DFT (LDA) gives a (001) surface slab of ordered Mg2In2.5Ga0.5 (≈14-Å-thick layer with the outermost In substituted by Pb, indices in the ordered crystal's lattice basis) an average DOS within approximately ±0.2 eV of the Fermi level of 0.441 states/eV per atom.
r²SCAN+SOC gives a monoclinic Mo5Ag(100) slab [C2/m] (7.7 Å thin film) an average DOS within approximately ±0.2 eV of the Fermi level of 0.752 states/eV per atom.
DFT-r2SCAN gives a 2D form of hexagonal ZrSeTe [P6_3mc] (1 ML) (remark: doubtful: the gap is so narrow that the bands may be crossed or inverted) a computed smallest direct gap of 0.681 eV.
DFT-HSE06 predicts that rhombohedral ordered Nb3Mo3PbSi0.5Ge0.5 [R3] has an average DOS within approximately ±0.4 eV of the Fermi level of 0.341 states/eV per atom and an energy of mixing ΔE_mix (reference states: Nb3Mo3PbGe and Nb3Mo3PbSi, both in space group R3) of -0.664 meV/atom.
DFT-HSE06 gives a substitutional tin impurity at the selenium site (SnSe) in tiemannite (HgSe) (dopant: Sn, 25%) (remark: doubtful: the moment doesn't fit the electron count, so bands are partly filled on this k-mesh) a computed highest occupied to lowest unoccupied eigenvalue gap of 0.000 eV, a total spin magnetic moment of the cell of 1.183 μ_B and a highest spin magnetic moment among all atomic sites of 0.269 μ_B.
DFT-PBEsol gives a (0001) surface slab of BaMo3Te3 (approx. thickness 11 Å, Tl instead of the outermost Ba) a vacuum work function of 3.74 eV.
DFT-PBEsol gives a (100) surface slab of Pt2Pd2Sn (approximately 9 Å in thickness, {100}-oriented in the parent tetragonal frame, copper in place of the outermost palladium) an average DOS within approximately ±0.2 eV of the Fermi level of 0.510 states/eV per atom.
r²SCAN+D3(BJ) predicts that CoC4N2H8O4 [C2/m] has an a-axis length of 7.559 angstrom, a b-axis lattice constant of 8.227 angstrom and a unit cell dimension c of 5.485 angstrom. When it is measured, a = 7.657, b = 8.355, c = 5.497 Å (single crystal, 293 K, single-crystal X-ray diffraction, on the paper's own axes).